compound; space group; theory; remark; bulk modulus [GPa]; experimental value
ZrTiGe2Si2; C2; PET-MAD-S 1.6 (machine-learned potential); -; 111; -
Bi₂InSbSe₆; Cm; PET-OMat-S+D3(BJ) (machine-learned potential); -; 37; -
Al₃GaTe₂Se₂; P3m1; PET-OMat-S+D3(BJ) (machine-learned potential); -; 27; -
TaP; I4₁md; PET-OMat-S (machine-learned potential); -; 206; bulk modulus 225 GPa (synchrotron XRD in a diamond anvil cell)
Ta₂VN₃; P-62m; GGA-PBEsol; -; 333; -
Ge₅Si₄C₃; Cm; MACE-MPA-0 (machine-learned potential); -; 102; -
Ti₂HgSn; Pmmm; PET-OMat-S (machine-learned potential); -; 101; -
K₂TlBi₃S₆; C2/m; GGA-PBEsol; doubtful: it relaxed to a cell whose proportions differ from the given one's by over 8%; 44; -